Simulation summary

formula & space group & functional & remark & result & lab value \\
\hline
Sc$_{2}$RuSn$_{2}$ & #12 & r²SCAN & - & reflectance (λ = 450 nm) 45 %; reflectance (λ = 550 nm) 51 %; reflectance (λ = 633 nm) 53 %; reflectance (λ = 650 nm) 53 % & - \\
Sr$_{6}$Rh$_{2}$Au & #162 & r²SCAN & - & formation energy -0.3 eV atom⁻¹ & - \\
Zr$_{2}$Co$_{3}$Sn & #194 & r²SCAN & - & plasma energy ħω_p 1.46 eV; v$_{F}$,rms 1.71 ×10⁵ m/s; ρ$_{0}$ × λ 42.0 ×10⁻¹⁶ Ω m²; minimum plasma frequency 1.44 eV; max. plasma freq. 1.48 eV; resistivity × MFP along the best axis 40.2 ×10⁻¹⁶ Ω m² & - \\
LaPt$_{2}$Si$_{2}$ & #129 & r²SCAN & - & calculated E$_{g}$^SOC 0.00 eV & band gap 0 eV (a metal, no gap) \\
Mn$_{3}$Fe$_{5}$ & #25 & r²SCAN & - & plasma energy ħω_p 2.84 eV; v$_{F}$,rms 2.23 ×10⁵ m/s; ρ$_{0}$ × λ 15.8 ×10⁻¹⁶ Ω m²; minimum plasma frequency 0.98 eV; max. plasma freq. 3.44 eV; resistivity × MFP along the best axis 9.87 ×10⁻¹⁶ Ω m² & - \\
Mg2Rh3In2 & R-3m & r²SCAN & - & unscreened Drude plasma frequency ħω_p 4.91 eV; smallest principal value of unscreened ħω_p 4.61 eV; energy of the lowest-lying plasmon 11.98 eV; plasmonic figure of merit −ε′/ε″ at 633 nm 0.57; absorptance averaged over the solar spectrum in the opaque limit 38 %; visible light transmittance of a 10 nm film 36 % & - \\
Cr$_{2}$Rh$_{9}$Pd & #123 & r²SCAN + SOC & - & magnetic anisotropy constant K 0.32 MJ/m³; anisotropy energy E$_{ani}$ 0.16 meV per magnetic atom; magnetization due to electron spin 0.16 T & - \\
C$_{16}$H$_{14}$N$_{6}$O & #2 & r²SCAN+rVV10 & - & V$_{zz}$ at the O nucleus 14.6 ×10²¹ V/m²; O quadrupolar asymmetry parameter η$_{Q}$ 0.60; magnitude of the O quadrupole coupling constant 9.02 MHz; highest ν$_{NQR}$(O) 2.55 MHz & - \\
Na$_{2}$PaSnTe$_{4}$ & #10 & r²SCAN+rVV10 shifted to the HSE06 gap & - & refractive index for 589 nm light polarised parallel to the b-axis 2.38; refractive index n at 589 nm for polarisation normal to (100) 2.81; refractive index n$_{c}$ at 589 nm 3.43 & - \\
PdSBr$_{2}$ & #2 & HSE06 & - & calculated bandgap 2.1 eV & - \\
Sr$_{2}$Ag$_{4}$Zn$_{3}$In & #115 & r²SCAN & metallic, and in good metals electrons carry most of the heat & B/G 4.11; longitudinal sound velocity 3.34 km s⁻¹; transverse acoustic velocity 1.43 km s⁻¹; mean sound velocity v$_{m}$ 1.62 km s⁻¹; Debye temperature 171 K; theoretical minimum κ$_{L}$ 0.43 W m-1 K-1 & - \\
C$_{12}$H$_{11}$N$_{3}$O$_{3}$ & #2 & r²SCAN+rVV10 & - & occupation n_2p per N atom 3.2; occupied N 2p band centre relative to the VBM -4.52 eV & - \\